Simulation summary

Task: estimate the r2SCAN+U result for trigonal AgNiFeF6 in P-31c.
Answer: volume per atom 13.7 A^3/atom

Q: What does r2SCAN give for monoclinic ZnPdCl5 in C2/c?
A: The volume per atom is 23.4 A^3/atom.

Task: estimate the r2SCAN result for rhombohedral SrCu3Se3 in R-3.
Answer: volume per atom 21.7 A^3/atom

Q: What does r2SCAN give for hexagonal Ca3AgAl3Si2 in P-62m?
A: The volume per atom is 20.6 A^3/atom.

Q: What does r2SCAN give for monoclinic Sr8TlIn2 in C2/m?
A: The volume per atom is 41.4 A^3/atom.

Task: estimate the r2SCAN result for tetragonal Cs5Au4I in P4/mmm.
Answer: volume per atom 41.1 A^3/atom

Q: What does r2SCAN give for triclinic Li5Cr2N5 in P-1?
A: The volume per atom is 9.8 A^3/atom.

Q: What does r2SCAN+U give for tetragonal Rb2KNi2F7 in I4/mmm?
A: The volume per atom is 14.9 A^3/atom.

Task: estimate the r2SCAN result for orthorhombic ScMnGa in Imma.
Answer: volume per atom 17.1 A^3/atom

Task: estimate the r2SCAN result for monoclinic SrCdB2O5 in C2/c.
Answer: volume per atom 11.9 A^3/atom
Measurements on SrCdB2O5 (C2/c) find a volume of 11.88 Å³/atom (296 K, diffraction).

Task: estimate the r2SCAN result for monoclinic Sr2YNbO6 (strontium yttrium niobate) in C2/m.
Answer: volume per atom 14.1 A^3/atom
In the lab, Sr2YNbO6 (P21/c) shows a volume of 14.05 Å³/atom (293 K, diffraction).

Q: What does r2SCAN give for tetragonal BaAu3In4 in P4/mmm?
A: The volume per atom is 25.2 A^3/atom.

Q: What does r2SCAN give for tetragonal Ba5Zn4In in P4/mmm?
A: The volume per atom is 34.8 A^3/atom.

Task: estimate the r2SCAN result for orthorhombic Sr3Cu6P5 in Pmmn.
Answer: volume per atom 17.3 A^3/atom

Q: What does r2SCAN give for trigonal Hf2PdCu3Al2 in P3m1?
A: The volume per atom is 15.5 A^3/atom.

Task: estimate the r2SCAN+U result for monoclinic Ba6Y3Cu6Co3O22 in P2/m.
Answer: volume per atom 13.1 A^3/atom